Calculated properties

1. monoclinic hafnium titanate [Pc, No. 7]: HSE calculated largest energy gap near the Fermi level 4.825 eV, calculated HOMO-LUMO gap 4.825 eV [lab value: HfTiO4 (orthorhombic, Pbcn): optical gap = 3.42 eV (film, as deposited, indirect allowed transition, XPS Hf:Ti 0.48:0.52, optical absorption)]
2. monoclinic GaAl₅N₆ [Cm, No. 8]: r²SCAN+D3(BJ) calculated largest energy gap near the Fermi level 4.231 eV, calculated HOMO-LUMO gap 4.231 eV
3. trigonal Ga₆P₃As₂Sb [P3m1, No. 156], substitutional S on the As site (S_As) (site 1 of 2), substitution level 1/6: PBE+D3 calculated largest energy gap near the Fermi level 0.259 eV, calculated HOMO-LUMO gap 0.000 eV
4. Sn3SiC4 [P-43m], P substituting for C, 1 in 16: SCAN calculated largest energy gap near the Fermi level 1.359 eV, calculated HOMO-LUMO gap 0.000 eV
5. tetragonal Ga₂AlPAs₂ [I4̄m2, No. 119], neutral missing Al atom (v_Al), 30-atom supercell: PBEsol+D3 calculated largest energy gap near the Fermi level 1.047 eV, calculated HOMO-LUMO gap 0.000 eV
6. trigonal In₃GaTeSe₃ [P3m1, No. 156]: PBE+D3(BJ) calculated largest energy gap near the Fermi level 0.332 eV, calculated HOMO-LUMO gap 0.332 eV
7. monoclinic ScGa₂AlO₆ [Cm, No. 8], neutral missing O atom (v_O) (next to 1 Ga), 30-atom supercell: revPBE calculated largest energy gap near the Fermi level 2.239 eV, calculated HOMO-LUMO gap 2.239 eV
8. trigonal Tl₂As₂SnS₆ [P3̄, No. 147], substitutional Pb on the As site (Pb_As), substitution level 1/6: HSE calculated largest energy gap near the Fermi level 1.468 eV, calculated HOMO-LUMO gap 0.135 eV, total magnetization of the cell 1 μB, highest spin moment of any atom 0.114 μB [lab value: undoped Tl2As2SnS6 (P-3): band gap = 1.68 eV (powder, diffuse reflectance)]
9. tetragonal NaMgAs [P4/nmm, No. 129]: r²SCAN calculated largest energy gap near the Fermi level 1.698 eV, calculated HOMO-LUMO gap 1.698 eV
10. trigonal Al₃Sb₂As [P3m1, No. 156]: PBE+D3 calculated largest energy gap near the Fermi level 0.388 eV, calculated HOMO-LUMO gap 0.388 eV
11. orthorhombic disilicon dinitride oxide [Cmc2₁, No. 36], neutral H interstitial (Hᵢ), 40-atom supercell: HSE06@PBE calculated largest energy gap near the Fermi level 4.673 eV, calculated HOMO-LUMO gap 4.673 eV, total magnetization of the cell 1 μB, highest spin moment of any atom 0.256 μB
12. trigonal Cd₄S₃Se [P3m1, No. 156], neutral missing S atom (v_S) (site 1 of 3), 32-atom supercell: HSE03 calculated largest energy gap near the Fermi level 1.864 eV, calculated HOMO-LUMO gap 1.864 eV